| crystal | symmetry | lab value | method | remark | volume [Å³ per atom] |
|---|---|---|---|---|---|
| zinc-blende AlP | - | - | PET-MAD-S 1.6 (machine-learned potential) | - | 21 |
| LaB5P | P4mm | - | GGA-PBE | - | 12 |
| TaC | P6_3mc | TaC (Fm-3m): volume = 11.04 Å³/atom (diffraction) | GGA-PBEsol | - | 14 |
| Al5P2As2Sb | Imm2 | - | GGA-PBEsol | - | 23 |
| SnSi2GeO8 | Pmmm | - | rigid-ion Morse (force field) | - | 10 |
| ScInGaAlN4 | Pm | - | r²SCAN | - | 13 |
| In4BP5 | Cm | - | SevenNet-0 (machine-learned potential) | - | 23 |
| MnAu2 | I4/mmm | - | GGA-PBEsol | - | 16 |
| AlGaP2 | P-4m2 | - | PBEsol+D3(BJ) | - | 20 |
| SnSi5GeC5 | Pm | - | r²SCAN | - | 13 |
| arsenopyrite (FeAsS) | - | volume = 14.62 Å³/atom (diffraction) | GGA-PBE | doubtful | 15 |
| CsO3Cl | Pmn2_1 | CsO3Cl (R3m): volume = 19.67 Å³/atom (298 K, diffraction) | GGA-PBEsol | - | 18 |
| Ba2SrPt3Sb3 | R32 | - | PET-MAD-S 1.6 (machine-learned potential) | - | 29 |
| AuCuSn2 | P-3m1 | - | GGA-PBEsol | - | 20 |
| SnSi2Ge3 | P3m1 | - | r²SCAN | - | 24 |
| AlBP2 | P-4m2 | - | GGA-PBEsol | - | 16 |
| Ni3Pd | Pmmn | - | MEAM (force field) | - | 12 |
| Ga4P3N | P-43m | - | GGA-PBEsol | - | 18 |
| Cd2Zn8Te5SSe4 | Pm | - | PET-OMat-S (machine-learned potential) | - | 27 |
| cubic TiAl3 | - | - | MACE-MPA-0 (machine-learned potential) | - | 16 |
| Fe2Co3Al | P4/mmm | - | GGA-PBE | - | 12 |
| MgHgZnTe3 | P3m1 | - | GGA-PBEsol | - | 32 |
| HfMoN2 | P-6m2 | - | PET-OMat-S (machine-learned potential) | - | 11 |
| elpasolite Cs2AgInCl6 | - | volume = 28.68 Å³/atom (213 K, diffraction) | RPBE | - | 32 |
| Na2ZnHfO4 | C2/m | - | SevenNet-l3i5 (machine-learned potential) | - | 12 |
| CsRb3Cl4 | Pm-3m | - | GGA-PBEsol | - | 37 |
| MgZr | R-3m | - | GGA-PBEsol | - | 22 |
| AgInSTe | R3m | - | SevenNet-l3i5 (machine-learned potential) | - | 24 |
| Pt3Ga | R-3m | Pt3Ga (P4/mbm): volume = 14.76 Å³/atom (diffraction) | GGA-PBEsol | - | 15 |
| Ga3AlN4 | Pmc2_1 | - | LDA | - | 11 |
| DyNiSb | F-43m | volume = 20.92 Å³/atom (diffraction) | MACE-MPA-0 (machine-learned potential) | - | 21 |
| ScInGeSiO7 | P1 | - | MACE-MPA-0 (machine-learned potential) | - | 13 |